Computed values

Task: estimate the DFT (PBE) result for orthorhombic zirconium molybdenum titanium sulfide (ZrMoTi6S16) (space group Immm).
Answer: volume 20.1 Å³ per atom

Q: What does DFT (PBEsol) give for trigonal intermetallic CoPtNi (space group P3m1)?
A: The volume is 12.3 Å³ per atom.

Task: estimate the r2SCAN meta-GGA result for orthorhombic Al5P2As2Sb (space group Imm2).
Answer: volume 23.1 Å³ per atom

Task: estimate the PET-OMat-S (machine-learned potential) result for rhombohedral InAlPAs (space group R3m).
Answer: volume 24.9 Å³ per atom

Q: What does DFT (PBE) give for cubic intermetallic NaAu3 (space group Fm-3m)?
A: The volume is 18.8 Å³ per atom.

Q: What does DFT (PBE) give for orthorhombic intermetallic TiWTa4Al18 (space group Cmmm)?
A: The volume is 15.7 Å³ per atom.

In the lab, CuO (C2/c) shows a volume of 10.11 Å³/atom (diffraction).
Q: What does PET-OMAD-S (machine-learned potential) give for tetragonal cupric oxide (space group P42/mmc)?
A: The volume is 10.7 Å³ per atom.

Task: estimate the DFT (PBE) result for monoclinic sodium antimonite (space group C2/c).
Answer: volume 16.2 Å³ per atom

Experimentally, SnTe (Fm-3m) has a volume of 31.45 Å³/atom (diffraction).
Q: What does PET-MAD-S 1.6 (machine-learned potential) give for β-tin telluride?
A: The volume is 32.6 Å³ per atom.

As measured, TiNiSi (Pnma) has a volume of 13.19 Å³/atom (diffraction).
Q: What does SevenNet-l3i5 (machine-learned potential) give for orthorhombic TiNiSi (space group Pnma)?
A: The volume is 13.2 Å³ per atom.

Task: estimate the r2SCAN+rVV10 result for trigonal potassium platinum carbide (K2PtC2) (space group P-3m1).
Answer: volume 23.2 Å³ per atom

Experimentally, MoO3 (Pnma) has a volume of 12.68 Å³/atom (293 K, diffraction).
Q: What does optB88-vdW give for alpha-molybdenum trioxide?
A: The volume is 12.8 Å³ per atom.

Q: What does DFT (PBEsol) give for monoclinic indium aluminum gallium oxide (In2AlGaO6) (space group Cm)?
A: The volume is 11.4 Å³ per atom.

Experiment gives MgTi2O5 (Cmcm) a volume of 11.37 Å³/atom (diffraction).
Task: estimate the DFT (PBE) result for karrooite (magnesium dititanate) (space group Cmcm).
Answer: volume 11.7 Å³ per atom

Task: estimate the DFT (PBEsol) result for tetragonal lanthanum nickel germanide (LaNi2Ge2) (space group I4/mmm).
Answer: volume 16.9 Å³ per atom

Task: estimate the PET-OMAD-S (machine-learned potential) result for triclinic tantalum niobium tungsten oxide (TaNb2WO8) (space group P-1).
Answer: volume 11.5 Å³ per atom